Simulation summary

compound & space group & system & expt. & method & remark & result \\
\hline
Hf$_{2}$Mn$_{3}$Ga & R$\bar{3}$m & -0.5% isotropic strain within the (0001) plane & - & r2SCAN meta-GGA & - & unit-cell edge length a 4.854 Å; lattice constant c 12.55 Å; crystal density 11.51 g/cm^3; mean nearest-neighbour (NN) spacing 2.582 Å; shortest Hf nearest-neighbour distance 2.846 Å; longest Hf bond length in the first coordination shell 3.052 Å \\
BeZn$_{2}$ & I4/mmm & - & - & PET-OMat-S (machine-learned potential) & - & atomic volume 12.6 Å3/atom \\
strontium telluride (SrTe) & P6$_{3}$/mmc & at 6 GPa & - & r2SCAN meta-GGA & - & wavenumber of the lowest-lying optical phonon at the Brillouin zone centre (negative if imaginary) 98.26 1/cm \\
Y$_{6}$AlGaC$_{2}$ & Fm$\bar{3}$m & - & - & HSE06 hybrid DFT & - & bulk modulus B 85 GPa \\
Ba4CdTe5 & I4/mmm & - & - & BLYP & - & CBM effective mass 0.29 mₑ \\
zirconium monosilicide (ZrSi) & Fm$\bar{3}$m & - & - & PET-OMAD-S (machine-learned potential) & - & Debye temperature from elastic wave velocities 352.1 K \\
CoIn$_{2}$ & P4/mmm & - & - & AM05 & - & formation enthalpy -0.02 eV per atom \\
BaAg2Si2 & I4/mmm & - & - & DFT (PBEsol) & - & crystal density 6.517 g/cm^3; mean nearest-neighbour (NN) spacing 2.689 Å; unit-cell edge length a 4.499 Å; lattice constant c 10.31 Å; ⟨d$_{NN}$⟩ (Si site, 5-fold coordination) 2.590 Å \\
rocksalt niobium carbide & - & - & volume = 11.16 Å³/atom (diffraction) & SevenNet-0 (machine-learned potential) & - & atomic volume 11.4 Å3/atom \\
NaLiBe$_{2}$As$_{2}$ & P$\bar{3}$m1 & - & - & optB86b-vdW & - & CBM effective mass 0.38 mₑ \\
BaSiO3 & R-3m & -1.5% uniaxial strain along [1-100] & unstrained BaSiO3 (P212121): static permittivity = 11.1 (polycrystal, 92.4% dense, Hakki-Coleman resonator) & DFT (PBEsol) & - & static dielectric constant ε$_{0}$ 18.0 \\
YScO3 & P63/mmc & - & YScO3 (amorphous): band gap = 6.0 eV (film) & SCAN+rVV10 & - & calculated band-gap energy 3.66 eV \\
ordered Mg$_{0.5}$Cd$_{0.5}$B$_{2}$ & Pmmm & - & - & WC & - & N(E) within ~0.4 eV of E$_{F}$ 0.213 states/eV per atom \\
InAl2As2Sb & P3m1 & - & - & PBEsol+D3(BJ) & without LO-TO splitting & highest phonon wavenumber at q = 0 (without LO–TO splitting) 370 1/cm \\
CsAgPbF$_{6}$ & P312 & fixed CsNaPbF$_{6}$ cell & - & r2SCAN meta-GGA & without LO-TO splitting & highest phonon wavenumber at q = 0 (without LO–TO splitting) 498 1/cm \\
BaCa$_{2}$P$_{2}$ & P$\bar{3}$m1 & - & - & PET-OMAD-S (machine-learned potential) & - & atomic volume 29.9 Å3/atom \\